DFT results

We ran LDA on BN (boron nitride) (space group P-6m2) and found that its theoretical E_g is 4.2 eV. In experiments on it, the optical gap is 6.04 eV (deep-UV cryogenic micro-photoluminescence of the exciton).

We ran PBE0@PBE on cubic rubidium sulfide ((001) in-plane biaxial strain of -1.6%) and found that its theoretical E_g is 3.8 eV.

We ran PBE on InNa (space group Fd-3m) ((001) in-plane biaxial strain of +1.2%) and found that its theoretical E_g is 0.0 eV.

When AlBN2 (space group P-4m2) (+3% shear strain between [001] and [100]) is calculated with PBE, the theoretical E_g is 2.6 eV.

We ran PBEsol on OsSe2 (space group Pnnm) and found that its theoretical E_g is 0.4 eV.

When Ag (silver) (space group Fm-3m) ((001) in-plane biaxial strain of -2%) is calculated with PBEsol, the theoretical E_g is 0.0 eV. Experimentally, unstrained Ag (Fm-3m) has a band gap of 0 eV (a metal, no gap).

When IrO2 (iridium oxide) (space group P4_2/mnm) ((100) in-plane biaxial strain of -1.5%) is calculated with r2SCAN, the theoretical E_g is 0.0 eV. Experimentally, unstrained IrO2 (rutile, P42/mnm) has a band gap of 0 eV (metallic, no gap).

When YPtSb (yttrium platinum antimonide) (space group F-43m) is calculated with HSE06, the theoretical E_g is 1.0 eV. In the lab, it shows a band gap of 0.16 eV (high-temperature resistivity).

When Al2BAs3 (space group I-4m2) ((110) in-plane biaxial strain of -1%) is calculated with PBEsol+D3(BJ), the theoretical E_g is 0.7 eV.

When GaScYN3 (space group P3m1) ((0001) in-plane biaxial strain of -2.25%) is calculated with PBEsol0, the theoretical E_g is 2.4 eV.

We ran mBJ on zincblende zinc selenide (space group F-43m) (at 0.5 GPa) and found that its theoretical E_g is 2.9 eV. As measured, ZnSe (zincblende, F-43m) at ambient pressure has a band gap of 2.7 eV (298 K).

We ran r2SCAN on SnSiO4 (space group I-4) and found that its theoretical E_g is 3.9 eV.

We ran HSE06@PBE on InAl2P3 (space group Imm2) and found that its theoretical E_g is 2.2 eV.

We ran PBEsol on TiAl2 (space group P-3m1) and found that its theoretical E_g is 0.0 eV.

When rocksalt cesium chloride is calculated with GW (G0W0 from PBE), the theoretical E_g is 7.6 eV. As measured, CsCl (Pm-3m) has a band gap of 8.3 eV.

When 2H-silicon carbide ((10-10) in-plane biaxial strain of -2.25%) is calculated with GW (G0W0 from PBE), the theoretical E_g is 3.1 eV. In the lab, unstrained SiC (2H, P63mc) shows a band gap of 3.3 eV (298 K, indirect, approximate).

When rutile germanium dioxide (space group P4_2/mnm) ((001) in-plane biaxial strain of -1.2%) is calculated with HSE06, the theoretical E_g is 3.7 eV. When unstrained GeO2 (rutile, P42/mnm) is measured, the band gap is 4.68 eV.

When Y2O3 (yttrium oxide) (space group P-3m1) (lattice fixed to that of La2O3) is calculated with HSE06, the theoretical E_g is 5.0 eV. Experiment gives unstrained Y2O3 (Ia-3) a band gap of 5.6 eV (approximate value).

We ran GW (G0W0 from PBE) on AlGa2Sb3 (space group P3m1) and found that its theoretical E_g is 0.9 eV.

When TiMoC2 (space group P-3m1) is calculated with LDA, the theoretical E_g is 0.0 eV.

When B3 beryllium telluride is calculated with rSCAN, the theoretical E_g is 2.3 eV. As measured, it has a band gap of 2.8 eV (zinc blende, 300 K, indirect, optical reflection).

We ran GW (G0W0 from PBE) on cubic aluminum phosphide and found that its theoretical E_g is 2.3 eV. When it is measured, the band gap is 2.45 eV (300 K, indirect absorption edge).

When MgZnO2 (space group P3m1) (+4.5% uniaxial strain along [0001], other dimensions held) is calculated with HSE06@PBE, the theoretical E_g is 3.4 eV. Measurements on MgZnO2 (alloy, P63mc) find a band gap of 4.5 eV (film).

When Cd2SSe (space group P-4m2) (+2% strain along [001], no Poisson relaxation) is calculated with rev-vdW-DF2, the theoretical E_g is 0.5 eV.